Al2B3P4As in R3m / PET-MAD-S 1.6 (machine-learned potential) / volume: 15 Å3/atom
MoRuIrO6 in P3m1 / HSE12s / volume: 9 Å3/atom
YZn2Al in R-3m, on the lattice of YPd2Al / DFT-PBEsol / DOS near EF (about ±0.2 eV): 0.396 states/eV per atom / average Fermi velocity: 6.215 10⁵ m/s / direction-averaged ωp: 5.090 eV / intraband plasma frequency ωp (E ∥ ab): 4.665 eV / Drude plasma energy ħω_p along the c axis: 5.848 eV / bulk resistivity × MFP, directional mean: 13.76 10⁻¹⁶ Ω m²
Mg2PbSiSb4 in I-4 / DFT-PBEsol / lowest ω_opt(Γ) (< 0 if imaginary): 32.60 1/cm
Hg2Zn4S5Se in R3m, +2% biaxial strain in (0001), no Poisson relaxation / DFT-PBEsol / energy relative to the unstrained structure: 7.779 meV/atom / mean in-plane normal stress in the tension-positive convention: 2.764 GPa
TlF in P4/nmm, at a pressure of 1.5 GPa / vdW-DF3-opt2 / volume: 20 Å3/atom [observed: TlF (P4/nmm) at ambient pressure: volume = 21.91 Å³/atom (diffraction)]
TiPdGe in P-62m, -1% uniaxial strain along [11-20] / PET-OMat-S (machine-learned potential) (remark: without LO-TO splitting) / highest-frequency Γ mode without LO–TO splitting: 249 1/cm
ordered Cd0.75Hg0.25S0.5Te0.5 in P3m1, uniaxial strain ∥ [0001]: +1% / Stillinger-Weber (force field) / lowest ω_opt(Γ) (< 0 if imaginary): 36.34 1/cm
K3Ag3Bi2 in R-3m / MACE-MPA-0 (machine-learned potential) / elastic stiffness constant C44: 7.99 GPa / Poisson's ratio νH in the Hill approximation: 0.315 / polycrystalline longitudinal sound velocity: 2.446 km s⁻¹ / polycrystalline shear wave velocity: 1.270 km s⁻¹ / elastic Debye temperature θD: 131.8 K
NaSrSeCl in R3m / DFT-PBEsol / lowest ω_opt(Γ) (< 0 if imaginary): 101.7 1/cm / direction-averaged optical dielectric constant: 3.811 / lattice thermal conductivity at 300 K, averaged over x, y and z: 2.005 W m-1 K-1 / κL perpendicular to c at 300 K: 2.443 W m-1 K-1 / κL along the c axis at 300 K: 1.130 W m-1 K-1 / mean κ_lat of the monoisotopic crystal at T = 300 K: 2.016 W m-1 K-1
Sr2CdB2O6 in C2/m / DFT (r2SCAN) / formation enthalpy: -2.7 eV/atom
Mg5Ni in P4/mmm / MACE-MPA-0 (machine-learned potential) / lowest ω_opt(Γ) (< 0 if imaginary): 88.08 1/cm
ordered Ba0.5Sr0.5ZnO2 in Pmn21 / DFT (r2SCAN) / me*: 0.34 m₀
ordered Sn0.25Si0.75 in P-4m2, uniaxial strain ∥ [100]: -1.5% / evGW0@r2SCAN / theoretical minimum direct band gap: 0.885 eV
ordered Hf0.5Zr0.5O2 in P-4m2 / DFT-PBEsol / lowest ω_opt(Γ) (< 0 if imaginary): 98.33 1/cm / direction-averaged optical dielectric constant: 5.365 / static refractive index n(0) averaged over directions: 2.316 / optical birefringence (extraordinary minus ordinary): -0.115
fluorite CaF2 / DFT-PBEsol / theoretical electronic band gap: 7.2 eV [observed: band gap = 11.8 eV]